With LDA, we obtain for Pt3Li3ZnSn intermetallic [Pmm2] a crystal density of 11.41 g/cc, an avg. NN distance rNN of 2.641 Å, a unit cell dimension a of 4.350 Å, a cell parameter along the b axis of 5.574 Å, a lattice constant c of 4.743 Å and an average Li-site bond length (12 nearest neighbors) of 2.731 Å.
With r2SCAN, we obtain for W2S3Se [P-3m1] (remark: doubtful: it includes the strain energy of another functional's geometry) a total-energy difference E − E(ordered P3m1) of 0.668 meV atom⁻¹.
With PET-OMat-S (machine-learned potential), we obtain for CdCaO2 [P-4m2] an elastic constant C44 of 29.47 GPa, a Poisson's ratio νH in the Hill approximation of 0.390, a polycrystalline P-wave velocity of 4.962 km/s, a transverse sound velocity vt of the polycrystalline aggregate of 2.109 km/s and a θD^el of 273.4 K.
In experiments on OsSi (P213), the band gap is 0.34 eV (direct). With B3LYP, we obtain for FeSi-type OsSi [P213] a computed bandgap of 1.54 eV.
Calculations on tantalum arsenide (Ta2As3) [Pnma] with LDA (remark: doubtful: it includes the strain energy of another functional's geometry) yield a formation energy of -0.33 eV per atom.
With r2SCAN, we obtain for Ga2PSb [P3m1] (at 3 GPa) a mean density of states in a window of roughly ±0.2 eV centred on EF of 0.016 states/eV per atom.
With PBEsol, we obtain for KBaHfNbO6 [F-43m] (remark: without LO-TO splitting) a top zone-centre optical mode of 847 cm⁻¹.
Calculations on cesium strontium chloride (CsSrCl3) [Cm] (+0.75% uniaxial strain along [100]) with PET-OMAD-S+D3(BJ) (machine-learned potential) (remark: doubtful) yield a strain-induced change in total energy of 0.203 meV atom⁻¹ and a longitudinal stress in uniaxial tension (+) or compression (−) of 0.143 GPa.
When unstrained Nb3Ir (Pm-3n) is measured, the band gap is 0 eV (a metal, no gap). With PBEsol, we obtain for Nb3Ir intermetallic [Pm-3n] (-2.4% biaxial strain in the (001) plane) a computed bandgap of 0.00 eV.
With PBE+D3(BJ), we obtain for In3GaSe2S2 [P3m1] (-1.5% biaxial strain in the (0001) plane) a strain along the (0001) plane normal of 0.904 %.
With GFN1-xTB (tight binding), we obtain for AlB3N4 [Pm] (+2% uniaxial strain along [100]) (remark: doubtful) a hole conductivity effective mass (directional harmonic mean) of 1.358 m_e.
Calculations on yttrium scandium indium nitride (Y2ScInN4) [Pmmm] with TPSS yield an average electron effective mass of 0.20 m_e.
With PET-OMAD-S (machine-learned potential), we obtain for orthorhombic ZnGeN2 [Pna21] an energy difference ΔE with respect to the Ima2 phase of -454.5 meV atom⁻¹.
Calculations on TaW intermetallic [I41/amd] with PBE yield a volume of 17.0 Å³ per atom.
With PET-OMat-S (machine-learned potential), we obtain for bismuth tantalum selenide (BiTaSe4) [P2/m] (remark: doubtful: it includes the strain energy of another functional's geometry) a formation energy of -0.49 eV per atom.
With PBEsol, we obtain for AuNiIn intermetallic [P63/mmc] a volume of 15.8 Å³ per atom.